Calculated properties

When Ti4O2PSe [P-6m2] is calculated with DFT-PBEsol, the V/N is 12.4 Å³ per atom.

When Ga5As4Sb [#119] is calculated with GFN1-xTB (tight binding), the V/N is 25.1 Å³ per atom.

We ran DFT-r2SCAN on V5Au [#65] and found that its V/N is 13.8 Å³ per atom.

We ran DFT-PBEsol on BaPt3B2 [P6/mmm] and found that its V/N is 14.8 Å³ per atom.

When NbNiAg [#194] is calculated with DFT-HSE06, the V/N is 14.8 Å³ per atom.

We ran DFT-r2SCAN on YLaO3 [#155] and found that its V/N is 16.0 Å³ per atom.

When Ba2RuSnO6 [P4/mmm] is calculated with DFT-r2SCAN (remark: doubtful), the V/N is 13.5 Å³ per atom.

When MgGa2Zn2 [#139] is calculated with MACE-MPA-0 (machine-learned potential), the V/N is 18.3 Å³ per atom.

We ran DFT-PBEsol on hcp gold [#194] and found that its V/N is 17.0 Å³ per atom. In experiments on Au (P63/mmc), the volume is 17.77 Å³/atom (diffraction).

We ran HSE06+D3(BJ) on CaCd3F4Cl4 [#6] and found that its V/N is 19.0 Å³ per atom.

We ran r2SCAN+rVV10 on Ta4Mo [#166] and found that its V/N is 17.4 Å³ per atom.

We ran optB88-vdW on CsRbN3I [P4212] and found that its V/N is 27.8 Å³ per atom.

When MgZn3S2Se2 [#160] is calculated with r2SCAN+D3(BJ), the V/N is 21.6 Å³ per atom.

We ran DFT (LDA) on Ga3AlSb4 [#38] and found that its V/N is 27.9 Å³ per atom.

We ran r2SCAN+SOC on β-PbO2 [P42/mnm] and found that its V/N is 14.1 Å³ per atom. Experiment gives it a volume of 13.88 Å³/atom (diffraction).

We ran GAM on WSe3 [Im-3] (-3% biaxial strain in the (001) plane) and found that its V/N is 22.6 Å³ per atom.

We ran DFT-r2SCAN on Ba2ScO3 [#71] and found that its V/N is 18.5 Å³ per atom.

When NaLi2BrI2 [#139] (at 1 GPa) is calculated with MS1, the V/N is 26.2 Å³ per atom.

We ran OFR2 on AgIn2SnBi [#156] and found that its V/N is 26.8 Å³ per atom.

When Y2ScCu [#99] is calculated with PET-OMat-S (machine-learned potential), the V/N is 24.7 Å³ per atom.

When BaSrPtGe [#160] is calculated with DFT-HSE06, the V/N is 37.0 Å³ per atom.

When La2ScInN [P4/mmm] is calculated with r2SCAN+SOC, the V/N is 24.2 Å³ per atom.

We ran DFT-r2SCAN on NiAu [#129] (at 6 GPa) and found that its V/N is 13.6 Å³ per atom.

We ran DFT (LDA) on TaWSi2 [#38] and found that its V/N is 14.3 Å³ per atom.

When Sn2Au4SbBi [I4/mmm] is calculated with PET-MAD-S 1.6 (machine-learned potential), the V/N is 23.9 Å³ per atom.

When HfRuGa5 [#123] is calculated with vdW-DF3-opt1, the V/N is 16.6 Å³ per atom.

When Ru2PdPtO8 [#71] is calculated with PET-OMat-S (machine-learned potential), the V/N is 10.9 Å³ per atom.

We ran DFT-PBEsol on ScRhCu2 [#139] and found that its V/N is 13.7 Å³ per atom.

When cotunnite (lead(II) chloride) (at 8 GPa) is calculated with DFT (LDA), the V/N is 21.1 Å³ per atom. Experimentally, PbCl2 (Pnma) at ambient pressure has a volume of 25.91 Å³/atom (diffraction).

We ran DFT-r2SCAN on W5Ag [#65] (-2% biaxial strain in the (001) plane) and found that its V/N is 15.8 Å³ per atom.

We ran DFT (LDA) on tetragonal CHN and found that its V/N is 10.6 Å³ per atom.

When InAl3P2Sb2 [#8] (+2% biaxial strain in the (001) plane) is calculated with DFT (LDA), the V/N is 25.7 Å³ per atom.